Calculations on ZrSiO4 (110) (F-43m) (11.7 Å thick layer) with HSE06@PBE yield a calculated band gap of 2.9 eV. In experiments on bulk ZrSiO4 (I41/amd), the band gap is 7.1 eV (estimate from synchrotron-excited luminescence spectra).

Calculations on SnPb2S3 (P21/m) with HSE06@PBE yield a calculated band gap of 0.6 eV.

Calculations on beta-SiC with PBE0@PBE yield a calculated band gap of 2.9 eV. As measured, it has a band gap of 2.36 eV (3C, 300 K).

With r2SCANh, we obtain for Al2GaScO6 (Cm) a calculated band gap of 5.4 eV.

With r2SCAN, we obtain for AlNiAg (110) (I4mm) (6.4 Å thick layer) a calculated band gap of 0.0 eV.

Calculations on In4SeS3 (Pm) with RPBE+D3 yield a calculated band gap of 1.4 eV.

Calculations on rhombohedral perovskite CsGeCl3 (11-20) (7.7 Å thick layer) with PBEsol yield a calculated band gap of 3.1 eV.

With PBEsol, we obtain for Ta2LiKO6 (R3) a calculated band gap of 2.8 eV.

With HSE06@PBE, we obtain for the (010) surface of Ga3P2As (Imm2) (11.8 Å film) a calculated band gap of 1.6 eV.

With HSE06@PBE, we obtain for ilmenite-type ZnGeO3 a calculated band gap of 4.3 eV.

Calculations on SnHfO4 (Cmmm) with PBEsol yield a calculated band gap of 2.3 eV.

With r2SCAN, we obtain for orthorhombic MgGeN2 a calculated band gap of 3.4 eV. Experiment gives MgGeN2 (Pna21) a band gap of 4.28 eV (film, optical transmittance).

With rVV10, we obtain for Ge4STe3 (Pm) a calculated band gap of 0.4 eV.

With PBEsol, we obtain for the (100) surface of rutile HfO2 (P42/mnm) (12.0 Å film) a calculated band gap of 4.0 eV. Experimentally, bulk HfO2 (phase not stated) has a band gap of 5.68 eV.

With HSE06@PBE, we obtain for CdTe (110) (9.2 Å thick layer) a calculated band gap of 2.1 eV. As measured, bulk CdTe (β, F-43m) has a band gap of 1.44 eV (300 K).

Calculations on Al2GaInP3As (Pmm2) with GW (G0W0@PBE) yield a calculated band gap of 2.0 eV.

Calculations on InP with HSE06@PBE yield a calculated band gap of 1.4 eV. Measurements on it find a band gap of 1.35 eV (300 K).

Calculations on a thin film exposing the (111) face of IrSi2 (≈10 Å thick, Si → Ge substitution at the outermost Si sites) with PBEsol yield a calculated band gap of 0.0 eV.

Calculations on Ni3CoFe2 (100) (C2) (6.1 Å thick layer) with PBE yield a calculated band gap of 0.0 eV.

With PBEsol, we obtain for Ga4As3P (P-43m) a calculated band gap of 0.7 eV. When Ga4As3P (alloy, F-43m) is measured, the band gap is 1.72 eV (film, photoluminescence).

With PBEsol, we obtain for the (010) surface of CrMnAs2 (Pmc21) (12.2 Å film) a calculated band gap of 0.0 eV.

Calculations on GaIn2P2As (Cm) with revPBE yield a calculated band gap of 0.2 eV.

With HSE06, we obtain for a sheet of Bi4SeTe5 (P2/m) (1 layer) a calculated band gap of 1.4 eV.

Calculations on ZnK4P2 (11-20) (R-3m) (14.2 Å thick layer) with HSE06 yield a calculated band gap of 1.0 eV.